DFT-PBEsol predicts that VNb<sub>2</sub>Si<sub>2</sub> (space group P4/mbm) has an enthalpy of formation of -0.67 eV atom⁻¹.

DFT-r2SCAN predicts that Ba3Sr (space group P-6m2) has an enthalpy of formation of 0.03 eV atom⁻¹.

DFT-HSE06 predicts that Zr<sub>3</sub>NbCN<sub>3</sub> (space group Pmm2) has an enthalpy of formation of -1.52 eV atom⁻¹.

SCAN predicts that ZrAuInCl<sub>6</sub> (space group P3m1) has an enthalpy of formation of -1.35 eV atom⁻¹.

DFT (LDA) gives AlCr<sub>6</sub>Ge (space group Pm-3) (remark: doubtful: it includes the strain energy of another functional's geometry) an enthalpy of formation of -0.13 eV atom⁻¹.

rVV10 predicts that Rh<sub>2</sub>V<sub>5</sub>Ta (space group P-4m2) has an enthalpy of formation of -0.26 eV atom⁻¹.

DFT-r2SCAN gives CoSc<sub>2</sub> (space group I4/mcm) an enthalpy of formation of -0.16 eV atom⁻¹. When it is measured, the formation enthalpy is -80.2 kJ/mol, or -0.277 eV per atom (give or take 0.02, by direct synthesis calorimetry).

DFT (LDA) gives Pd<sub>3</sub>Pt<sub>6</sub>ScY<sub>2</sub> (space group C2/m) (remark: doubtful: it includes the strain energy of another functional's geometry) an enthalpy of formation of -0.97 eV atom⁻¹.